Simulation summary

We ran DFT (LDA) on N substituting for S (next to 3 In) in InGaSSe (space group R3m) (1 in 8) (remark: doubtful: it includes the strain energy of another functional's geometry) and found that its substitution energy is 2.51 eV.

When tetragonal tungsten trioxide (space group P4/ncc, no. 130) is calculated with DFT-r2SCAN (remark: doubtful), the lattice constant c is 7.908 Å. Measurements on it find a = 5.288, c = 7.863 Å (diffraction).

We ran r2SCAN+D4 on Sb_S (site 1 of 5) in Zn₆S₅Se (space group Cm, no. 8) (1 in 10) (remark: doubtful: it includes the strain energy of another functional's geometry) and found that its substitution energy is 3.47 eV.

We ran DFT-r2SCAN on a (100) slab of β-tungsten diphosphide (9.5 Å film) and found that its calculated band gap is 0.00 eV. In experiments on bulk WP2 (Cmc21), the band gap is 0 eV (a metal, no gap).

We ran PET-OMat-S (machine-learned potential) on a (010) slab of TaW (space group Cmme, no. 67) (11.5 Å film) and found that its surface energy is 2.74 J/m².

We ran r2SCAN+D3(BJ) on AgInSn (space group P3m1) (remark: doubtful: it includes the strain energy of another functional's geometry) and found that its formation energy is 0.08 eV per atom.

When CoRhAgCu (space group P1) is calculated with DFT-PBEsol, the mean distance from Rh to its 12 nearest neighbours is 2.653 Å.

When ThB6 (space group Pm-3m) is calculated with r2SCAN+D4, the calculated band gap is 0.00 eV. Experimentally, it has a band gap of 0 eV (CaB6 type, a metal, no gap).

When NbW₃Se₈ (space group Pmm2, no. 25) is calculated with r2SCAN+D3(BJ), the lattice constant a is 3.337 Å, the lattice constant b is 12.94 Å, the lattice constant c is 5.784 Å, the density is 8.485 g/cm³, the mean distance to the nearest neighbour is 2.535 Å and the mean distance from W to its 6 nearest neighbours is 2.536 Å.

When the (001) surface of MnP-type ZrTe (space group Pnma) (14.1 Å film) is calculated with DFT-PBEsol (remark: doubtful: it includes the strain energy of another functional's geometry), the surface energy is 1.22 J/m².

When Nᵢ× in HfTi₂N₃ (space group I4/mmm, no. 139) (30-atom cell, from the pure elements) is calculated with PET-OMAD-S (machine-learned potential), the formation energy is 2.97 eV.

We ran PBE+D3(BJ) on MoReS₄ (space group Pmmn, no. 59) (remark: without LO-TO splitting) and found that its highest zone-center phonon frequency is 403 cm⁻¹.